According to PBE, Sr4Bi2O (I4/mmm) has a lattice parameter a of 5.056 Å, a unit-cell parameter c of 17.66 Å, a crystal density of 5.769 g cm⁻³, a nearest-neighbor distance averaged over all atoms of 2.905 Å and a closest atom–atom distance of 2.528 Å. When it is measured, a = 4.995 Å (single crystal, 298 K, single-crystal X-ray diffraction).
According to LDA, a substitutional Sb impurity at the vanadium site (Sb_V) in VO2(R) (1 in 8) has a lattice parameter a of 4.550 Å, a unit-cell parameter c of 2.783 Å, a mean dopant-site bond length (CN = 6) of 1.993 Å and a ΔV/V (per-atom volumes) of 2.974 %.
At the r2SCAN level, Rh substituting for Ir in TiIrO4 (Cmmm) (1 in 4) shows a lattice parameter a of 6.426 Å, a b lattice parameter of 6.463 Å, a unit-cell parameter c of 3.053 Å, a mean dopant-site bond length (CN = 6) of 1.990 Å and a ΔV/V (per-atom volumes) of -0.313 %.
At the PBEsol level, HfGe2SiO8 (Pm) shows a lattice parameter a of 4.465 Å, a b lattice parameter of 2.919 Å, a unit-cell parameter c of 8.996 Å, a crystal density of 6.796 g cm⁻³, a nearest-neighbor distance averaged over all atoms of 1.870 Å and an angle between the a and c axes of the conventional cell of 90.58 deg.
At the PBE level, CdAg (R-3m) shows a lattice parameter a of 4.780 Å, a unit-cell parameter c of 5.895 Å, a crystal density of 9.407 g cm⁻³, a nearest-neighbor distance averaged over all atoms of 2.930 Å and an avg. distance from Cd to its 8 NNs of 2.934 Å.
According to LDA, a substitutional P impurity at the Ge site (PGe) in GeSi7 (R3m) (1 in 4) has a lattice parameter a of 3.838 Å, a unit-cell parameter c of 37.36 Å, a mean dopant-site bond length (CN = 4) of 2.335 Å and a ΔV/V (per-atom volumes) of -1.085 %.
At the PBEsol level, LaYPd5Zn5 (P3m1) shows a lattice parameter a of 5.296 Å and a unit-cell parameter c of 8.572 Å.
At the PBE level, Hg2ZnS2Se (P3m1) shows a lattice parameter a of 4.151 Å and a unit-cell parameter c of 10.34 Å.
At the LDA level, a substitutional Cu impurity at the Mn site (CuMn) in TaMnRuAl (F-43m) (12.5% Cu) shows a lattice parameter a of 5.999 Å, a mean dopant-site bond length (CN = 8) of 2.638 Å and a ΔV/V (per-atom volumes) of 0.167 %.
At the r2SCAN level, a substitutional Al impurity at the Si site (AlSi) in TiGeSi (F222) (1 in 12) shows a lattice parameter a of 4.905 Å, a b lattice parameter of 8.438 Å, a unit-cell parameter c of 8.683 Å, a mean dopant-site bond length (CN = 10) of 2.749 Å and a ΔV/V (per-atom volumes) of 0.612 %.
At the PBEsol level, L12 Ni3Mn (Pm-3m) shows a lattice parameter a of 3.504 Å, a crystal density of 8.913 g cm⁻³, a nearest-neighbor distance averaged over all atoms of 2.478 Å and a closest atom–atom distance of 2.478 Å. In the lab, Ni3Mn (Pm-3m) shows a = 3.58 Å (cP4).
According to PBE, Zn2SnGeO6 (R3) has a lattice parameter a of 5.223 Å and a unit-cell parameter c of 13.77 Å.
At the PBEsol level, a substitutional Pb impurity at the In site (PbIn) (site 1 of 3) in ScInN2 (P3m1) (1 in 9) shows a lattice parameter a of 3.255 Å, a unit-cell parameter c of 15.77 Å, a mean dopant-site bond length (CN = 6) of 2.414 Å and a ΔV/V (per-atom volumes) of 1.490 %.
According to r2SCAN, W2MoCrC4 (Pmm2) has a lattice parameter a of 2.881 Å, a b lattice parameter of 5.569 Å and a unit-cell parameter c of 4.964 Å.
At the PBEsol level, Mg3F2Br4 (I4/mmm) shows a lattice parameter a of 7.723 Å, a unit-cell parameter c of 7.567 Å, a crystal density of 3.168 g cm⁻³, a nearest-neighbor distance averaged over all atoms of 2.258 Å and a closest atom–atom distance of 1.892 Å.
At the PBE level, MoGeSi (I4mm) shows a lattice parameter a of 3.276 Å, a unit-cell parameter c of 8.079 Å, a crystal density of 7.535 g cm⁻³, a nearest-neighbor distance averaged over all atoms of 2.635 Å and a closest atom–atom distance of 2.632 Å.
According to PBE, a substitutional vanadium impurity at the W site in Li2TiWO6 (R3) (1 in 4) has a lattice parameter a of 5.100 Å, a unit-cell parameter c of 13.70 Å, a mean dopant-site bond length (CN = 6) of 1.933 Å and a ΔV/V (per-atom volumes) of -0.528 %.
According to PBEsol, GaAl3As4 (P-3m1) has a lattice parameter a of 3.733 Å and a unit-cell parameter c of 12.11 Å.
According to PBEsol, Sb3AsSe3 (R3m) has a lattice parameter a of 10.40 Å and a unit-cell parameter c of 6.528 Å.
According to PBE, Mg2SnSiN4 (C2) has a lattice parameter a of 10.14 Å, a b lattice parameter of 4.743 Å and a unit-cell parameter c of 9.368 Å.
According to r2SCAN, a substitutional Al impurity at the Hg site (AlHg) in Cd3HgS4 (Amm2) (1 in 4) has a lattice parameter a of 4.185 Å, a b lattice parameter of 8.308 Å, a unit-cell parameter c of 11.69 Å, a mean dopant-site bond length (CN = 4) of 2.277 Å and a ΔV/V (per-atom volumes) of -0.876 %.
At the PBE level, Na4Fe3ZnAs4 (Pmm2) shows a lattice parameter a of 3.940 Å, a b lattice parameter of 7.932 Å and a unit-cell parameter c of 7.297 Å.
According to PBE, a substitutional Zr impurity at the Hf site (ZrHf) in cubic Laves phase HfFe2 (12.5% Zr) has a lattice parameter a of 6.985 Å, a mean dopant-site bond length (CN = 16) of 2.935 Å and a ΔV/V (per-atom volumes) of 0.268 %.
At the PBE+D3(BJ) level, a substitutional Se impurity at the S site (SeS) in HfSTe (P-6m2) (1 in 8) shows a lattice parameter a of 3.628 Å, a unit-cell parameter c of 13.03 Å, a mean dopant-site bond length (CN = 3) of 2.719 Å and a ΔV/V (per-atom volumes) of 1.090 %.